Calculated properties

Ba2CuWO6 in I4/mmm; r2SCAN+U; magnetic moment 0.00 μB per atom
rhombohedral Sn4TeSe7 in R3m; HSE06; computed band gap 0.56 eV
orthorhombic zirconium in Cmcm; r2SCAN; formation energy 0.05 eV per atom
monoclinic zinc titanium nitride in P21; the study of doping limits (r2SCAN+rVV10, against HSE06's band edges); p-type doping limit above the valence-band top 1.40 eV; n-type doping limit below the conduction-band bottom 0.97 eV; lower doping limit 0.97 eV
tetragonal GaAl5Sb4As2 in P-4m2; HSE06 with spin-orbit coupling; excess of the least direct gap over the band gap by HSE06 with spin-orbit coupling 0.00 eV; narrowing of HSE06's band gap by spin-orbit coupling 0.22 eV
hexagonal LiInN in P-6m2; HSE06; computed least direct gap 1.43 eV
NaTaPd5 in P4/mmm; r2SCAN; formation energy -0.19 eV per atom
Ru3B in P-3m1, (0001) surface, sites: 2; RPA, on RPBE's structures; adsorption energy of CO in the RPA -1.68 eV
Ti3V8CrB4C8 in Amm2; r2SCAN; formation energy -0.69 eV per atom
orthorhombic Ta2NiTeSe4 in Cmcm; r2SCAN+rVV10; exfoliation energy 20.2 meV/Å²
monoclinic iron metagermanate in C2/m; r2SCAN; volume 11.2 Å³ per atom; vs measured: FeGeO3 (C2/c): volume = 11.36 Å³/atom (diffraction)
orthorhombic LTON in P212121; HSE06+D3; computed least direct gap 2.67 eV; computed band gap with spin-orbit coupling 2.64 eV; density 6.52 g/cm³; energy above competing phases -9 meV/atom